Simulation summary

| formula | symmetry | case | observed | functional | remark | V/N [Å³ per atom] |
|---|---|---|---|---|---|---|
| Li2CaAg2As2 | R-3m, rhombohedral | - | - | PET-OMAD-S (machine-learned potential) | - | 18 |
| VGa2 | Fddd, orthorhombic | - | - | MACE-MPA-0 (machine-learned potential) | - | 17 |
| monoclinic AlNbO4 | C2/m | -0.75% uniaxial strain along [010] | - | r2SCAN | - | 12 |
| C3H6N8O6 | P-1, triclinic | under 1 GPa | C3H6N8O6 (P-1) at ambient pressure: volume = 10.13 Å³/atom (298 K, diffraction) | rVV10 | - | 9 |
| CsSrH3 | Pm-3m, cubic | - | - | r2SCAN | - | 23 |
| NaBH4 | Cmcm, orthorhombic | - | - | r2SCAN | - | 10 |
| NiO | Fm-3m, cubic | (001) plane strained biaxially by -0.8% | unstrained NiO (Fm-3m): volume = 9.08 Å³/atom (diffraction) | SevenNet-0 (machine-learned potential) | not the ground state | 9 |
| Ni2CuAuSe8 | C2/m, monoclinic | - | - | PBEsol | - | 19 |
| KrF3 | P21/c, monoclinic | - | - | r²SCAN+D3(BJ) | - | 16 |
| Ga6PAs5 | Cm | - | - | PBEsol | - | 22 |
| TiReS4 | P-3m1, trigonal | under 1 GPa | - | rev-vdW-DF2 | - | 18 |
| cubic KNbO3 | - | ε_[001] = +0.5%, uniaxial | unstrained KNbO3 (P4mm): volume = 12.98 Å³/atom (diffraction) | r²SCAN+D3(BJ)-ATM | - | 13 |